Simulation summary

When the As2In5P2Sb(010) surface in No. 8 (6.5 Å thick film) is calculated with HISS, the calculated bandgap is 1.23 eV.

Experiment gives bulk CuCd2InSe4 (alloy, F-43m) a band gap of 1.05 eV. When the (010) surface of CuCd2InSe4 in Cm (10.5 Å film) is calculated with DFT-r2SCAN, the calculated bandgap is 0.71 eV.

When the Cl6In2Zr(001) surface in No. 12 (17.2 Å thick film) is calculated with DFT-HSE06, the calculated bandgap is 3.35 eV.

When the Al3Mn2Ni(110) surface in No. 123 (3.9 Å thick film) is calculated with PBEsol+DMFT, the calculated bandgap is 0.00 eV.

We ran DFT-HSE06 on the (110) face of NaAlF4 (sodium tetrafluoroaluminate) in No. 63 (3.5 Å thick film) and found that its calculated bandgap is 8.18 eV.

When the Cu6Zn(10-11) surface in No. 148 (12.7 Å thick film) is calculated with DFT-HSE06, the calculated bandgap is 0.00 eV.

When the (110) surface of Pd2AuZn in Fm-3m (8.8 Å film) is calculated with DFT-r2SCAN, the calculated bandgap is 0.00 eV.

In the lab, Zn2In2O5 (phase not stated) shows a band gap of 2.9 eV (3.6e+20 carriers per cm³). We ran DFT-PBEsol on the (11-20) surface of Zn2In2O5 in R3m (5.2 Å film) and found that its calculated bandgap is 0.76 eV.

When the (100) surface of TiPdNiAu in I-4m2 (11.5 Å film) is calculated with DFT-HSE06, the calculated bandgap is 0.00 eV.

We ran DFT (LDA) on Na4InBr5 in I4/m and found that its calculated bandgap is 2.57 eV.

We ran HSE06+D3(BJ) on a 2D slab of Br6MgSc2 in No. 12 (3-layer) and found that its calculated bandgap is 0.00 eV.

We ran HSE12s on the Ir5Ta(100) surface in No. 65 (3.9 Å thick film) and found that its calculated bandgap is 0.00 eV.

We ran HSE06+D3 on a 2D slab of S3Se3TiZr2 in No. 8 (2-layer) and found that its calculated bandgap is 0.91 eV.

When the BiGaSr(110) surface in No. 62 (8.4 Å thick film) is calculated with HISS+SOC, the calculated bandgap is 0.00 eV.

Experiment gives bulk ZnTa2O6 (Pbcn) a band gap of 4.36 eV. We ran DFT-HSE06 on the trirutile zinc tantalate(100) surface (4.7 Å thick film) and found that its calculated bandgap is 5.09 eV.

When the NbTa11(010) surface in No. 65 (13.9 Å thick film) is calculated with optPBE-vdW, the calculated bandgap is 0.00 eV.